Calculations on FeSeTe (No. 31) with evGW@r2SCAN yield a calculated minimum vertical band gap of 1.024 eV.
With HSEsol, we obtain for GaAl4P5 (I-4m2) a calculated minimum vertical band gap of 2.306 eV.
Calculations on CN2O2Y2 (No. 164) (+3% biaxial strain in the (0001) plane) with HSE06 hybrid DFT yield a calculated minimum vertical band gap of 4.935 eV.
Calculations on AgCaH4Rb (No. 107) (on the lattice of RbKCaH4) with HSE06 hybrid DFT yield a calculated minimum vertical band gap of 3.178 eV.
With RS-DDH, we obtain for rock-salt AgCl (Fm-3m) (+1.6% uniaxial strain along [111]) a calculated minimum vertical band gap of 4.995 eV. In the lab, unstrained AgCl (Fm-3m) shows a smallest direct gap of 5.15 eV (single crystal, direct transition at zone centre).
Calculations on orthorhombic BaSi2 (Pnma) (-1% uniaxial strain along [010]) with SCAN yield a calculated minimum vertical band gap of 1.188 eV. As measured, BaSi2 (Pnma) has a smallest direct gap of 1.39 eV (film, 500 nm, 295 K, direct absorption edge from photocurrent spectrum).
With TM, we obtain for GeSi3O8 (P2/m) a calculated minimum vertical band gap of 4.100 eV.
With mBEEF, we obtain for HfN2Sr (No. 129) (on the lattice of BaHfN2) a calculated minimum vertical band gap of 1.973 eV.
Calculations on antifluorite Na2S with mBEEF yield a calculated minimum vertical band gap of 3.590 eV.
With GW (G0W0@PBEsol), we obtain for CsRbLi2Hg2Te4 (Cmm2) a calculated minimum vertical band gap of 2.724 eV.
Calculations on AsBaBiO6 (No. 149) (on the lattice of SrBiAsO6) with BEEF-vdW yield a calculated minimum vertical band gap of 1.741 eV.
Calculations on HfTiO4 (P2/c) (on the lattice of HfZrO4) with HSE06 hybrid DFT yield a calculated minimum vertical band gap of 4.206 eV.
Calculations on AlAs3Ga2 (No. 156) (+3.6% biaxial strain in the (0001) plane, other dimensions held) with DD-PBE0 yield a calculated minimum vertical band gap of 0.638 eV.
Calculations on AgGaMg2O4 (No. 121) with HSE06 hybrid DFT yield a calculated minimum vertical band gap of 2.919 eV.
Calculations on AgAuCs2S4Ti (No. 21) (at 1.5 GPa) with HSE06 hybrid DFT yield a calculated minimum vertical band gap of 2.802 eV.
With PBE0, we obtain for Bi2O6Sr (No. 162) (at 9 GPa) a calculated minimum vertical band gap of 3.840 eV.